## Mg3Hg2ZnS6 (P3m1), keeping the Cd3Hg2ZnS6 lattice
HSE06 hybrid DFT results
remark: without LO-TO splitting
maximum zone-center phonon frequency (no LO-TO splitting): 374 cm⁻¹

## B2PSb (R3m), P = 12 GPa
DFT (PBEsol) results
remark: without LO-TO splitting
maximum zone-center phonon frequency (no LO-TO splitting): 840 cm⁻¹

## BaPdSiGe2 (I4mm), (100) biaxial strain, ε = +3%
DFT (PBEsol) results
remark: without LO-TO splitting
maximum zone-center phonon frequency (no LO-TO splitting): 271 cm⁻¹

## stannite Cu2CdGeSe4 (I-42m), uniaxially strained by +1.6% along [100]
DFT (PBEsol) results
remark: without LO-TO splitting
maximum zone-center phonon frequency (no LO-TO splitting): 259 cm⁻¹
experiment: unstrained Cu2CdGeSe4 (Pmn21): highest zone-centre phonon 277 cm⁻¹ (powder, 295 K, micro-Raman)

## LaPt2Si (R-3m)
PET-OMAD-S (machine-learned potential) results
remark: without LO-TO splitting
maximum zone-center phonon frequency (no LO-TO splitting): 309 cm⁻¹

## TlAuI2 (C2/m), +1% uniaxial strain along [001], other dimensions held
r2SCAN meta-GGA results
remark: without LO-TO splitting
maximum zone-center phonon frequency (no LO-TO splitting): 198 cm⁻¹

## rhombohedral BaBiO3, (11-20) biaxial strain, ε = +2.25%
r2SCAN meta-GGA results
remark: doubtful: the cells may differ in a second way, such as a distortion that only some of them made, so their differences needn't come from the stated change; without LO-TO splitting
maximum zone-center phonon frequency (no LO-TO splitting): 507 cm⁻¹
experiment: unstrained BaBiO3 (monoclinic distorted perovskite, C2/m): highest zone-centre phonon 570 cm⁻¹ (Raman scattering)

## Ga2O3 (Ia-3), at 6 GPa
r²SCAN+D3(BJ) results
remark: without LO-TO splitting
maximum zone-center phonon frequency (no LO-TO splitting): 757 cm⁻¹
experiment: Ga2O3 (C2/m): highest zone-centre phonon 767 cm⁻¹ (at room temperature, by Raman scattering, on a single crystal)